Simulation summary

revTPSS gives Zr<sub>6</sub>ReOs<sub>2</sub> (Cmcm) a formation energy from the elements of -0.29 eV atom⁻¹.
r2SCAN predicts that Fr<sub>4</sub>SeCl<sub>2</sub> (Cmmm) has a formation energy from the elements of -1.68 eV atom⁻¹.
r²SCAN+rVV10 gives Mg(XeF<sub>2</sub>)<sub>2</sub>(BF<sub>4</sub>)<sub>2</sub> (Fdd2) a formation energy from the elements of -2.38 eV atom⁻¹.
r2SCAN gives Ti<sub>2</sub>V<sub>2</sub>W<sub>2</sub>Zn (P4/mmm) a formation energy from the elements of -0.07 eV atom⁻¹.
optB86b-vdW gives Rb<sub>2</sub>Nb<sub>3</sub>W<sub>3</sub>O<sub>14</sub>F<sub>4</sub> (Pmm2) a formation energy from the elements of -2.64 eV atom⁻¹.
r2SCAN predicts that Li4Al3Te6I (R3) has a formation energy from the elements of -0.93 eV atom⁻¹.
r2SCAN predicts that Ni<sub>3</sub>ZnN (Pm-3m) has a formation energy from the elements of -0.17 eV atom⁻¹.
r²SCAN+rVV10 predicts that ZnBe<sub>3</sub>Se<sub>4</sub> (I-42m) has a formation energy from the elements of -0.90 eV atom⁻¹.
r2SCAN predicts that Mn2Si (P4/nmm) has a formation energy from the elements of -0.27 eV atom⁻¹.
r²SCAN+rVV10 gives LiCuAsP3 (P-1) a formation energy from the elements of -0.29 eV atom⁻¹.
optB86b-vdW predicts that ordered GeSe<sub>0.25</sub>S<sub>1.75</sub> (Cc) has a formation energy from the elements of -0.32 eV atom⁻¹.
r²SCAN+rVV10 gives Zn7(CN2)6(OH)F (Cm) a formation energy from the elements of -0.38 eV atom⁻¹.
r²SCANh gives Cs2LuGaO4 (P1) a formation energy from the elements of -2.42 eV atom⁻¹.
r²SCAN+U gives Cu<sub>2</sub>SiO<sub>4</sub> (I4<sub>1</sub>/amd) a formation energy from the elements of -1.75 eV atom⁻¹.
r2SCAN gives ScPt2Ga4 (P63/mmc) a formation energy from the elements of -0.77 eV atom⁻¹.
Measurements on AgInTe2 (I-42d) find a formation enthalpy of -115 kJ/mol (at 298 K, by electromotive force measurements). HSEsol predicts that AgInTe<sub>2</sub> chalcopyrite has a formation energy from the elements of -0.38 eV atom⁻¹.
Measurements on Li2S (Fm-3m) find a formation enthalpy of -440 kJ/mol (298 K, thermochemical tables). r2SCAN predicts that antifluorite Li<sub>2</sub>S (Fm-3m) has a formation energy from the elements of -1.51 eV atom⁻¹.
r2SCAN predicts that Ra<sub>2</sub>Sn (Fm-3m) has a formation energy from the elements of -0.59 eV atom⁻¹.
When CaSi2O5 (P-1) is measured, the formation enthalpy is -2483 kJ/mol (by high-temperature oxide melt calorimetry). r2SCAN predicts that monoclinic CaSi<sub>2</sub>O<sub>5</sub> has a formation energy from the elements of -3.12 eV atom⁻¹.
r2SCAN gives Sc<sub>3</sub>Co<sub>4</sub>Ag (Im-3m) a formation energy from the elements of -0.05 eV atom⁻¹.
r²SCAN+rVV10 gives Bi<sub>2</sub>CuI<sub>7</sub> (P1) a formation energy from the elements of -0.40 eV atom⁻¹.
r²SCANh gives AgCuSiTe3 (Cc) a formation energy from the elements of -0.14 eV atom⁻¹.
r2SCAN predicts that Mg<sub>3</sub>Ta<sub>3</sub>W<sub>2</sub>Au<sub>4</sub> (P4/mmm) has a formation energy from the elements of -0.33 eV atom⁻¹.
r2SCAN gives ordered Mg<sub>0.5</sub>Zn<sub>0.5</sub>Cu (Fm-3m) a formation energy from the elements of -0.09 eV atom⁻¹.